Within r2SCAN meta-GGA, In3AsSb2 (space group P3m1, no. 156) (remark: doubtful: it includes the strain energy of another functional's geometry) is found to have a formation energy of -0.3 eV per atom.
Within MACE-MPA-0 (machine-learned potential), Cu2AsBr (space group R3m) (remark: doubtful: it relaxed to a cell whose proportions differ from the given one's by over 8%) is found to have a volume of 22 Å³ per atom.
Within r2SCAN+rVV10, Y2ScAlN4 (space group R3m, no. 160) (remark: doubtful: it includes the strain energy of another functional's geometry) is found to have a formation energy of -1.8 eV per atom.
rutile niobium dioxide (space group P4_2/mnm, no. 136) was studied in DFT (PBE), where its formation energy equals -2.6 eV per atom. In experiments on it, the formation enthalpy is -797 kJ/mol (rutile type).
Within GFN1-xTB (tight binding), CaF2-type cobalt disilicide (under uniaxial strain of +3% in the [111] direction) is found to have an energy relative to the unstrained cell of 5.006 meV/atom and a uniaxial stress, positive in tension of 3.663 GPa.
Within GFN1-xTB (tight binding), TaW2MoS8 (space group P-6m2, no. 187) is found to have a lowest optical phonon at the zone centre (negative if imaginary) of 12.99 cm⁻¹.
LaNiGa2 (space group Cmmm) (+2.25% biaxial strain in the (001) plane) was studied in DFT-LDA, where its longest distance from Ni to its first shell of neighbours equals 2.535 Å and its strain normal to the (001) plane equals -1.750 %.
A sheet of HfSnS3Se was studied in r2SCAN meta-GGA (remark: doubtful), where its ionization potential equals 6.5 eV.
Within PET-OMat-S (machine-learned potential), TiTaNb2Ni8 (space group R3m, no. 160) (remark: without LO-TO splitting) is found to have a highest zone-center phonon frequency of 389 cm⁻¹.
Within PET-OMAD-S (machine-learned potential), normal spinel magnesium orthotitanate (space group Fd-3m, no. 227) is found to have a volume of 11 Å³ per atom.
Within DFT (PBEsol), La3Sc (space group Imm2, no. 44) is found to have a mean Fermi velocity of 2.159 10⁵ m/s.
Within PET-OMat-S (machine-learned potential), InGaAlAs3 (space group P3m1, no. 156) is found to have a formation energy of -0.3 eV per atom.
Within DFT (PBE), RuCoSn2 (space group P2_1, no. 4) ((010)-plane biaxial strain: +0.5%) is found to have a largest spin moment on one atom of 0.957 μB, an energy relative to the unstrained cell of 0.544 meV/atom and a mean in-plane stress, positive in tension of 1.086 GPa.
Within r2SCAN meta-GGA, LuVMo2 (space group P2/m, no. 10) is found to have a density of states within about 0.2 eV of the Fermi level of 0.927 states/eV per atom and a mean Fermi velocity of 3.822 10⁵ m/s.
zinc-blende SiGe was studied in DFT (PBE), where its density equals 3.785 g/cm³, its mean distance to the nearest neighbour equals 2.430 Å, its lattice constant a equals 5.612 Å and its mean distance from the Si site to its 4 nearest neighbours equals 2.430 Å.
Within DFT (PBEsol), ScAl3N4 (space group C2/m, no. 12) (fixed GaAl3N4 cell) is found to have a calculated band gap of 1.9 eV.
BiSbTe3 (space group R3m) (-0.75% biaxial strain in the (0001) plane) was studied in PBE+D3(BJ) (remark: doubtful: the gap is so narrow that the bands may be crossed or inverted), where its calculated smallest direct gap equals 0.129 eV.
Li5Sn7 (space group I4mm, no. 107) was studied in DFT (PBE), where its density equals 5.252 g/cm³, its mean distance to the nearest neighbour equals 2.813 Å, its lattice constant a equals 9.007 Å, its lattice constant c equals 6.748 Å and its mean distance from the Li site to its first shell of neighbours equals 2.886 Å.
GeSi5N8 (space group I-4, no. 82) ((001)-plane biaxial strain: +1.6%) was studied in HSE06@PBE, where its calculated smallest direct gap equals 5.071 eV.
Within DFT (PBE), Ni3In2Sb2 (space group Cm, no. 8) ((010)-plane biaxial strain: -1.5%) is found to have a longest distance from Ni to its first shell of neighbours of 2.874 Å and a strain normal to the (010) plane of 1.558 %.
Within HSE06 hybrid DFT, chromium niobate (CrNbO4) (space group Cmmm, no. 65) (ferromagnetic order) is found to have a largest spin moment on one atom of 2.467 μB.
Within DFT (PBE), KSrCO3F (space group P-6m2, no. 187) ((0001)-plane biaxial strain: -1%) is found to have a strain normal to the (0001) plane of 0.394 %.
Within TPSS, In2GaAlSb4 (space group P3m1, no. 156) (biaxially strained by -3.6% in the (11-20) plane, cell otherwise fixed) is found to have a density of states within about 0.2 eV of the Fermi level of 0.021 states/eV per atom.
Within MACE-MPA-0 (machine-learned potential), In2GaAlSe6 (space group P-6m2, no. 187) is found to have a shear modulus (Hill average) of 13.58 GPa, a Young's modulus (Hill average) of 37.76 GPa, an elastic constant C11 of 77.78 GPa, an elastic constant C12 of 68.36 GPa, an elastic constant C13 of 32.43 GPa and an elastic constant C33 of 97.71 GPa.
Rb2Li3FeO4 (space group Ibam, no. 72) was studied in PBE+U, where its net magnetic moment equals 0.5 μB per atom.
Mo3Cr3Ge2 (space group R32) was studied in r2SCAN meta-GGA, where its formation energy equals 0.0 eV per atom.
wurtzite cadmium selenide (space group P6_3mc, no. 186) (+1.5% shear deformation between [11-20] and [1-100]) was studied in HSEsol, where its calculated band gap equals 1.6 eV. Experimentally, unstrained CdSe (hexagonal, P63mc) has a band gap of 1.74 eV.
Cs2LiInI6 (space group P4/mmm, no. 123) (fixed Cs2LiGaI6 cell) was studied in DFT (PBEsol), where its density of states within about 0.2 eV of the Fermi level equals 0.188 states/eV per atom.
CrPt2CoO4 (space group P-1, no. 2) was studied in DFT (PBEsol), where its lattice constant a equals 2.829 Å, its lattice constant b equals 4.903 Å, its lattice constant c equals 6.231 Å, its density equals 11.25 g/cm³, its mean distance to the nearest neighbour equals 1.931 Å and its shortest distance from Co to its first shell of neighbours equals 1.902 Å.
GeSiN2O (space group Cc) was studied in DFT-LDA (remark: doubtful), where its hole mass (harmonic mean over directions) equals 4.744 m_e.
Within DFT (PBE), galena (lead(II) sulfide) is found to have a shear modulus (Hill average) of 30.32 GPa, a Young's modulus (Hill average) of 76.39 GPa, an elastic constant C11 of 125.5 GPa, an elastic constant C12 of 16.74 GPa and an elastic constant C44 of 20.06 GPa. In experiments on it, the shear modulus is 33 GPa (cubic, polycrystal, 293 K), the Young's modulus is 70.4 GPa (ultrasonic pulse echo), the C11 is 126 GPa (cubic, single crystal, 298 K), the C12 is 29.8 GPa (cubic) and the C44 is 23 GPa (300 K).
strontium hexaboride (SrB6) (space group Pm-3m, no. 221) was studied in r2SCAN meta-GGA, where its lowest optical phonon at the zone centre (negative if imaginary) equals 168.1 cm⁻¹.